Calculated properties

According to r2SCAN, Bi substituting for Ir in Cs2IrCl4Br2 (space group I4/mmm) (1 in 4) has a lattice constant a of 7.578 Å, a lattice constant c of 10.19 Å, a mean distance from the doped site to its 6 nearest neighbours of 2.733 Å and a change in volume per atom of 3.046 %.
In the lab, BaCuAs (P63/mmc) shows a = 4.372 Å (X-ray diffraction). According to r2SCAN, BaCuAs (space group P63/mmc) has a lattice constant a of 4.337 Å and a lattice constant c of 9.249 Å.